{"compound": "ordered Ge0.75Sn0.25", "space_group": "P-4m2", "system": "uniaxial ε_[110] = +2.4%, ε⊥ = 0", "method": "TPSS", "theoretical bandgap energy [eV]": 0.00}
{"compound": "Sr2TiSnO6", "space_group": "P4mm", "method": "DFT-PBE", "theoretical bandgap energy [eV]": 3.18}
{"compound": "hafnium tin sulfide HfSnS4", "space_group": "P3m1", "system": "under biaxial strain of -2% in the (0001) plane", "method": "PBE0", "theoretical bandgap energy [eV]": 2.52}
{"compound": "MgZnTe2", "space_group": "P3m1", "method": "LAK", "theoretical bandgap energy [eV]": 1.90}
{"compound": "CoVAsO6", "space_group": "Cc", "method": "DFT-PBEsol", "theoretical bandgap energy [eV]": 0.19}
{"compound": "bismuth antimonate", "space_group": "Cmmm", "system": "uniaxial ε_[010] = +2.4%, ε⊥ = 0", "method": "GW (G0W0 from PBE)", "theoretical bandgap energy [eV]": 1.74}
{"compound": "cubic perovskite cesium lead bromide", "method": "DFT-PBEsol", "theoretical bandgap energy [eV]": 1.46}
{"compound": "Ga2PAs", "space_group": "Cm", "method": "GLLB-SC", "theoretical bandgap energy [eV]": 1.51, "measured": "GaP0.5As0.5 (alloy, F-43m): band gap 2.05 eV"}
{"compound": "scandium indium aluminum nitride Sc2InAlN4", "space_group": "P4/mmm", "system": "lattice fixed to that of Sc2GaAlN4", "method": "hybrid DFT (HSE06)", "theoretical bandgap energy [eV]": 1.87}
{"compound": "KSnAs", "space_group": "P63mc", "method": "HSE06@PBE", "theoretical bandgap energy [eV]": 0.78, "measured": "band gap 0.65 eV (powder, diffuse reflectance)"}
{"compound": "ordered Cd0.5Hg0.5Te", "space_group": "Pmn21", "method": "revTPSS", "remark": "doubtful: so small a gap may close between the k-points", "theoretical bandgap energy [eV]": 0.02}
{"compound": "yttrium lutetium oxide YLuO3", "space_group": "P-3m1", "system": "under biaxial strain of -0.5% in the (0001) plane", "method": "HSE06@PBE", "theoretical bandgap energy [eV]": 6.15}
{"compound": "tungsten titanium molybdenum telluride WTiMo2Te8", "space_group": "Cm", "system": "under biaxial strain of +0.5% in the (100) plane", "method": "rev-vdW-DF2", "theoretical bandgap energy [eV]": 0.00}
{"compound": "ordered Zr0.5Hf0.5O2", "space_group": "I-4m2", "system": "lattice fixed to that of ZrTiO4", "method": "PBE0", "theoretical bandgap energy [eV]": 6.66}
{"compound": "Ca3Cd3Sb4", "space_group": "P-42m", "system": "at 6 GPa", "method": "SCAN", "theoretical bandgap energy [eV]": 0.67}
{"compound": "ordered In0.5Al1.5O3", "space_group": "R3", "method": "hybrid DFT (HSE06)", "theoretical bandgap energy [eV]": 5.46}